DFT results

- InAgPCl (P-6m2): SevenNet-l3i5 (machine-learned potential) (remark: doubtful: it relaxed to a cell whose proportions differ from the given one's by over 8%) average volume per atom 28.5 Å3/atom
- Zr2HfCo6Si6 (C2/m), -0.8% (001) biaxial strain: CHGNet 0.3.0 (machine-learned potential) average volume per atom 13.4 Å3/atom
- B3 BeTe: RPBE average volume per atom 23.4 Å3/atom
- WC-type MoN: SevenNet-0 (machine-learned potential) average volume per atom 10.3 Å3/atom; vs measured: MoN (P63mc): volume 10.01 Å³/atom (diffraction)
- Ta2Ru2RhCo3 (C2/m): DFT-PBEsol average volume per atom 13.1 Å3/atom
- Ga3PAs2 (Cc): DFT (LDA) average volume per atom 21.5 Å3/atom
- HgCdMgSe3 (P3m1), -1.6% (11-20) biaxial strain: MACE-MPA-0 (machine-learned potential) average volume per atom 29.0 Å3/atom
- NiMoSi2 (P21): PET-OMat-S (machine-learned potential) average volume per atom 13.2 Å3/atom